Calculated properties

ordered Ge0.5Si2.5N4 in F-43m, uniaxial [111] strain of -1.6% by GFN1-xTB (tight binding) => V/N 9.1 Å^3/atom
ordered Mo0.5W1.5Nb in P4/mmm by PBEsol => V/N 16.2 Å^3/atom
Al1 Mg6 Sn1 in Amm2 by r2SCAN => V/N 21.7 Å^3/atom
Ca2H2BrI in P4mm by PBEsol+D3(BJ) (remark: doubtful: it relaxed to a cell whose proportions differ from the given one's by over 8%) => V/N 19.0 Å^3/atom
Au1 Pd3 W2 in Pmm2, uniaxial [001] strain of +0.8% by r2SCAN => V/N 15.3 Å^3/atom
H6 Na3 V1 in R-3 by HSE06 => V/N 11.8 Å^3/atom
Pd1 V8 in I4/mmm, at 3 GPa by r2SCAN => V/N 13.2 Å^3/atom
rock salt yttrium mononitride in Fm-3m by vdW-DF => V/N 15.2 Å^3/atom; vs measured: volume = 14.65 Å³/atom (diffraction)
Sn3Si5GeC3 in Cm, +3% biaxial strain in the (001) plane by PBEsol => V/N 19.0 Å^3/atom
As1 N1 Ti2 in P63/mmc by OFR2 => V/N 12.7 Å^3/atom
Al4 Cu1 Zn1 in I41/amd by BEEF-vdW => V/N 17.1 Å^3/atom
Ni1 Pt2 Ta1 in I-4m2 by r2SCAN+SOC => V/N 14.5 Å^3/atom